Simulation summary

[PET-MAD-S 1.6 (machine-learned potential)] tetragonal gamma-lithium aluminium oxide(001), 6.3 Å slab: specific surface energy = 1.8 J/m^2
[PBE+D3(BJ)] sodium bismuth disulfide (NaBiS2) (R-3m, rhombohedral), (11-20) surface plane, 8.1 Å slab: electron affinity χ = 2.7 eV
[PBE0] ordered Bi2Se1.5S1.5 (P2/m, monoclinic): computed Eg = 1.5 eV
[DFT-LDA] indium monobromide (InBr) (Cmcm, orthorhombic), Te dopant on a Br site, 1-in-12 replacement: computed largest energy gap near the Fermi level = 0.562 eV, computed gap between the highest occupied and lowest unoccupied levels = 0.000 eV; vs lab value: undoped InBr (Cmcm): band gap 2.13 eV (single crystal, 2 K, wavelength-modulated absorption)
[PBE0@PBE] GeSi3 (R3m), (11-20) surface, 3.9 Å film, hydrogen-capped: computed min. direct gap = 3.525 eV
[DFT-LDA] ZrGeO4 (I41/a), (001) surface, 10.5 Å film (remark: doubtful: it includes the strain energy of another functional's geometry): specific surface energy = 1.4 J/m^2
[GFN1-xTB (tight binding)] Si3CGe2 (Cm, monoclinic), B dopant on a C site (site 1 of 2), 1-in-6 replacement: D(E) averaged from about 0.4 eV below to about 0.4 eV above EF = 0.141 states/eV per atom
[DFT-LDA] ordered LiTa0.5Nb0.5O3 (R3, rhombohedral), Sn dopant on a Nb site, 1-in-4 replacement: total spin moment ms of the cell = 0.967 μB, maximum local spin moment = 0.062 μB
[DFT (PBEsol)] Ru2CuAg (P2/m, monoclinic): volumetric mass density = 11.29 g/cc, average nearest-neighbor distance = 2.649 Å, average distance between Cu and its 12 nearest neighbours = 2.688 Å, average distance between Ag and its 12 nearest neighbours = 2.688 Å
[DFT (PBE)] Si5C3Ge2 (P3m1, trigonal), neutral C vacancy (site 2 of 3), 30-site supercell: D(E) averaged from about 0.4 eV below to about 0.4 eV above EF = 0.208 states/eV per atom
[DFT (PBEsol)] MgCr2O4 (Fd-3m) (remark: not the ground state): net spin moment = 0.9 Bohr magnetons per atom
[DFT (PBE)] rutile-type tungsten(IV) oxide(100), 15.0 Å slab: average nearest-neighbor distance = 1.950 Å, film thickness (nucleus to nucleus) = 15.06 Å, shortest interatomic contact = 1.873 Å
[DFT (PBEsol)] HgZnSSe (P3m1), neutral S-on-Se antisite (next to 4 Zn), 32-atom cell: mean outward relaxation of the nearest neighbours around the defect = -0.082 Å, largest host-atom relaxation distance = 0.085 Å
[MS2] alpha-gallium mononitride(10-10), 11.2 Å slab: computed min. direct gap = 1.615 eV; vs lab value: bulk GaN (hexagonal, P63mc): band gap 3.4 eV
[r²SCAN+rVV10] SnSb2Se2Te2 (R3m): formation enthalpy = -0.2 eV/atom
[DFT (PBEsol)] CoAl2, (001)-oriented film, with a thickness of about 8 Å (remark: doubtful): WF = 3.4 eV
[DFT (PBE)] ordered Cd0.5Zn0.5Se(11-20) (R3m, rhombohedral), 12.6 Å slab: average nearest-neighbor distance = 2.503 Å, film thickness (nucleus to nucleus) = 11.24 Å, shortest interatomic contact = 2.421 Å
[DFT (PBE)] MgIrAl2 (Fm-3m), neutral Ir vacancy, 32-atom cell, from the pure elements: defect formation enthalpy ΔHf = 0.8 eV
[SevenNet-l3i5 (machine-learned potential)] MnP-type molybdenum monoarsenide(100) (Pnma, orthorhombic), 12.1 Å slab: specific surface energy = 1.8 J/m^2
[DFT (PBEsol)] Ga3AlAs4 (R3m), (11-20) surface, 8.0 Å film: VBM depth below vacuum = 5.1 eV
[PBE0@PBE] InGaO3(0001) (R-3, rhombohedral), 14.3 Å slab: electron affinity χ = 4.1 eV
[DFT (PBE)] Al2PAs (R3m) (remark: without LO-TO splitting): highest optical phonon frequency at Γ = 432 1/cm
[DFT (PBE)] SnGe2 (C2/m, monoclinic): average distance between Ge and its 4 nearest neighbours = 2.581 Å
[DFT-LDA] indium(II) telluride (InTe), (110)-oriented film, around 13 angstroms thick, outermost indium swapped out for mercury: WF = 4.8 eV